[SevenNet-0 (machine-learned potential)] TaNbGe (space group Fmmm), -1% uniaxial strain along [001]: average volume per atom = 17.2 Å³ per atom
[MS-B86bl] monoclinic strontium orthogermanate (space group No. 11): average volume per atom = 16.5 Å³ per atom
[BEEF-vdW] orthorhombic MoIrAl (space group No. 74): average volume per atom = 15.0 Å³ per atom
[LDA] trigonal SrMoF6 (space group No. 149): average volume per atom = 15.5 Å³ per atom
[r²SCAN] Pt5Pd (space group Cmmm): average volume per atom = 15.2 Å³ per atom
[SOGGA] hexagonal La2PtPdP2 (space group No. 187), -2% (0001) biaxial strain: average volume per atom = 19.9 Å³ per atom
[PET-OMat-S (machine-learned potential)] tetragonal Rb3AuBr2 (space group No. 139): average volume per atom = 44.0 Å³ per atom
[vdW-DF-cx] tetragonal Ir3Li (space group No. 123): average volume per atom = 13.8 Å³ per atom [measured: Ir3Li (Imm2): volume 13.57 Å³/atom (diffraction)]
[r²SCAN] cubic Ti3InN (space group No. 221), uniaxial [001] strain of +4.5%: average volume per atom = 14.7 Å³ per atom
[PET-OMAD-S (machine-learned potential)] hexagonal diamond silicon (space group No. 194), -2% (11-20) biaxial strain: average volume per atom = 19.5 Å³ per atom [measured: unstrained Si (Fd-3m): volume 20.02 Å³/atom (diffraction)]
[HISS] orthorhombic Mo2AsP (space group No. 44): average volume per atom = 14.8 Å³ per atom
[LDA] kesterite Ag2ZnSnTe4: average volume per atom = 30.6 Å³ per atom
[r²SCAN] orthorhombic Zr3Ti5N4 (space group No. 44): average volume per atom = 13.7 Å³ per atom
[HSE06] monoclinic Al2Ga2GeSb2Te (space group No. 5): average volume per atom = 28.0 Å³ per atom
[HSE06] GaBNP (space group Pmc21): average volume per atom = 11.7 Å³ per atom
[LDA] tetragonal YNb2Ge2 (space group No. 139): average volume per atom = 18.8 Å³ per atom
[r2SCAN+D3(BJ)-ATM] rhombohedral ZnAlAsSe (space group No. 160): average volume per atom = 22.5 Å³ per atom
[PBEsol] rhombohedral AgScSe2 (space group No. 166): average volume per atom = 25.5 Å³ per atom
[PBEsol] orthorhombic Ti3Ir2NiInAl2 (space group No. 38): average volume per atom = 15.1 Å³ per atom
[CHGNet 0.3.0 (machine-learned potential)] monoclinic HfTaPt10 (space group No. 12): average volume per atom = 16.0 Å³ per atom
[SevenNet-l3i5 (machine-learned potential)] cubic MgLaCu2 (space group No. 225): average volume per atom = 20.4 Å³ per atom
[PBEsol] 2H-ScCuO2 (space group No. 194), uniaxial [0001] strain of -2%: average volume per atom = 12.5 Å³ per atom [measured: unstrained ScCuO2 (P63/mmc): volume 12.77 Å³/atom (100 K, diffraction)]
[HSE06] rhombohedral In5P2AsN2 (space group No. 160): average volume per atom = 21.8 Å³ per atom
[PBEsol] MoFe3Si2 (space group P4/mmm): average volume per atom = 11.0 Å³ per atom